Computed values

Cd3SnS4 (I-42m, No. 121) by HSE06 => calculated band-gap energy 2.0 eV
rocksalt CdS, +1% (001) biaxial strain by LDA => calculated band-gap energy 0.0 eV; vs measured: unstrained CdS (wurtzite, P63mc): band gap = 2.41 eV (direct)
Ta2NbWO6 (R3) by HSE06 => calculated band-gap energy 0.0 eV
Hf3S4Te2 (C2/m, No. 12), -2% (100) biaxial strain by HSE06+D3(BJ) => calculated band-gap energy 0.0 eV
ScPt5Al2 (I4/mmm, No. 139), same cell size and shape as YPt5Al2 by LDA => calculated band-gap energy 0.0 eV
PbGe2STe2 (Cm, No. 8) by HSE06 => calculated band-gap energy 0.9 eV
In2Ga2PSb3 (P3m1, No. 156), ε_[0001] = +0.8%, uniaxial by PBEsol => calculated band-gap energy 0.0 eV
Ga3Al5As4Bi4 (R3m, No. 160) by HSE06 => calculated band-gap energy 0.0 eV
Mg7CdO8 (Cmmm) by HSE06 => calculated band-gap energy 4.3 eV
LaRh3Al2 (P6/mmm), on the lattice of LaAg3Al2 by GAM => calculated band-gap energy 0.0 eV
geversite (PtSb2), -2.25% biaxial (001) strain at constant perpendicular cell length by PBEsol => calculated band-gap energy 0.0 eV; vs measured: unstrained PtSb2 (Pa-3): band gap = 0.11 eV (single crystal, thermal gap, resistivity)
ScPO4 (P21/c, No. 14) by WC => calculated band-gap energy 3.0 eV; vs measured: ScPO4 (I41/amd): optical gap = 7.5 eV (powder, exciton peak in VUV luminescence excitation spectrum)
Cd2SeTe (P3m1) by B1WC => calculated band-gap energy 1.0 eV
CaPdNiP2 (F222, No. 22) by HSE06 => calculated band-gap energy 0.0 eV
ZrCuGa5 (P4/mmm, No. 123) by HSE06 => calculated band-gap energy 0.0 eV
MgZn3Ge2O8 (Cm, No. 8) by HSE06 => calculated band-gap energy 3.6 eV
HgZn3S3Te (R3m), -0.8% uniaxial strain along [1-100] by PBEsol (remark: doubtful: the cells may differ in a second way, such as a distortion that only some of them made, so their differences needn't come from the stated change) => calculated band-gap energy 0.0 eV
cubic double perovskite Sr2AlTaO6, +3% (110) biaxial strain by v2-sregTM => calculated band-gap energy 3.5 eV
Al2Se5 (I4/m), +2% uniaxial strain along [100], other dimensions held by rMGGAC => calculated band-gap energy 2.2 eV
TiRu2Ge (Fm-3m) by r2SCAN (remark: doubtful: the gap is so narrow that the bands may be crossed or inverted) => calculated band-gap energy 0.1 eV
WIrCu (P4/nmm, No. 129) by r2SCAN => calculated band-gap energy 0.0 eV
SrLaF5 (C2/c, No. 15) by PBEsol => calculated band-gap energy 6.8 eV
NbVN2 (Imm2, No. 44), uniaxial [001] strain of +2.4%, laterally clamped by r2SCAN => calculated band-gap energy 0.0 eV
Ga4Al3PAs6 (R3m, No. 160), ε_[0001] = -3%, uniaxial by HSE06 => calculated band-gap energy 1.6 eV
Li2O (P42/mnm, No. 136), +1% (001) biaxial strain by HSE06 => calculated band-gap energy 5.0 eV; vs measured: unstrained Li2O (Fm-3m): band gap = 8.0 eV (single crystal)
SrCaMg4P2As2 (Cm, No. 8) by WC => calculated band-gap energy 1.3 eV
MgY4Se7 (Cm, No. 8), uniaxial [010] strain of +3%, laterally clamped by vdW-DF-cx => calculated band-gap energy 0.7 eV
In6GaAlSb8 (R3m, No. 160) by HISS+SOC => calculated band-gap energy 0.2 eV
Y2Ir3Zn (R-3m, No. 166) by HSE06 => calculated band-gap energy 0.0 eV
NiAs-type MgTe (P63/mmc), +1.5% biaxial strain in the (0001) plane by LDA (VWN) => calculated band-gap energy 0.7 eV; vs measured: unstrained MgTe (phase not stated): band gap = 3.6 eV
In2Sb (P63/mmc, No. 194), same cell size and shape as In2Bi by LDA => calculated band-gap energy 0.0 eV
CdGeN2 (I-42d, No. 122) by BEEF-vdW => calculated band-gap energy 0.7 eV